First-principles data

HSE06 run on Mg1 Se3 Te1 Zn3 (P3m1, trigonal), (11-20) plane strained biaxially by -1% finished: calculated minimum direct band gap = 1.504 eV, strain energy Es = 1.507 meV/atom, mean in-plane stress σ∥ (positive = tensile) = -0.949 GPa
HSE06 run on K2 Li2 O4 Pb1 (C2/m, monoclinic) finished: calculated minimum direct band gap = 3.281 eV
evGW0@r2SCAN run on Br1 Cs1 F2 (Pnnm, orthorhombic), (010) plane strained biaxially by +1% finished: calculated minimum direct band gap = 8.279 eV
r2SCAN run on N8 Sc5 Y3 (P4mm, tetragonal) finished: calculated minimum direct band gap = 0.434 eV
HSE06 run on Ba2 Ca1 O4 Sr1 (P2/m, monoclinic), [100]–[010] shear strain: +3.6% finished: calculated minimum direct band gap = 3.592 eV
mTASK run on In3 P1 Sb2 (Imm2, orthorhombic) finished: calculated minimum direct band gap = 0.482 eV
HSE12 run on Al2 As3 Ga1 (I-4m2, tetragonal), (110) plane strained biaxially by +2.4% finished: calculated minimum direct band gap = 2.205 eV
HISS+SOC run on Ag1 Cs4 I3 (Cmmm, orthorhombic), 2 GPa finished: calculated minimum direct band gap = 2.645 eV
HSE06 run on PdF4 (palladium(IV) fluoride) (Fdd2, orthorhombic) (remark: doubtful) finished: calculated minimum direct band gap = 3.086 eV
HSE06 run on Zn2STe (P3m1), +1.2% biaxial strain in the (11-20) plane finished: calculated minimum direct band gap = 1.033 eV, strain energy Es = 2.374 meV/atom, mean in-plane stress σ∥ (positive = tensile) = 1.293 GPa
HSE06+D3(BJ) run on In1 S3 Sb1 (Cmc21, orthorhombic), uniaxial strain ∥ [010]: +1.2% finished: calculated minimum direct band gap = 1.768 eV, strain energy Es = 0.481 meV/atom, uniaxial stress (tension positive) = 0.542 GPa
HSE06 run on GaBP2 (P-4m2), -1.6% uniaxial strain along [100] finished: calculated minimum direct band gap = 1.334 eV
PBEsol0 run on Bi1 O3 Sc1 (R-3, rhombohedral) finished: calculated minimum direct band gap = 4.100 eV
HSE06+D3 run on AgNCO (P21/m), -1% biaxial strain in the (001) plane finished: calculated minimum direct band gap = 4.666 eV
PBEsol run on CsSnCl3 (I4/mcm) finished: calculated minimum direct band gap = 0.760 eV [lab value: CsSnCl3 (cubic perovskite, Pm-3m): band gap 2.83 eV (powder, 300 K, UV-visible diffuse reflectance)]
HSE06 run on CuAu-ordered Ga0.5Al0.5N finished: calculated minimum direct band gap = 4.177 eV
HSE12s+SOC run on Ge3Si4C7 (R3m) finished: calculated minimum direct band gap = 4.310 eV, orientationally averaged effective hole mass (harmonic average) = 0.544 mₑ
DD-PBE0 run on As1 Ca2 Mg1 P1 (Cmc21, orthorhombic), (010) plane strained biaxially by +2.4% finished: calculated minimum direct band gap = 2.223 eV
HSE06 run on Cd2 Se3 Zn1 (P3m1, trigonal) finished: calculated minimum direct band gap = 1.576 eV [lab value: Cd2 Se3 Zn1 (alloy, P63mc): band gap 1.99 eV (295 K, photoluminescence)]
MN12-SX run on Sb2S3 (antimony(III) sulfide) (R-3m, rhombohedral) finished: calculated minimum direct band gap = 0.999 eV [lab value: Sb2S3 (Pnma): smallest direct gap 1.72 eV (single crystal, direct, optical absorption)]
SCAN run on Ba1 Na1 Sb1 (P4/nmm, tetragonal), fixed NaBaAs cell finished: calculated minimum direct band gap = 0.464 eV
HSE06 run on Ge2 O8 Ti1 Zr1 (Cmm2, orthorhombic), fixed Hf2ZrTiO8 cell finished: calculated minimum direct band gap = 3.330 eV
r2SCAN+D3(BJ) run on Ba1 Hf3 S8 Sr1 (Cm, monoclinic) finished: calculated minimum direct band gap = 2.131 eV
CAM-B3LYP run on Ga3Al2BAs6 (P3m1), +1.6% biaxial strain in the (0001) plane, other dimensions held finished: calculated minimum direct band gap = 3.166 eV, strain energy Es = 6.771 meV/atom, mean in-plane stress σ∥ (positive = tensile) = 3.070 GPa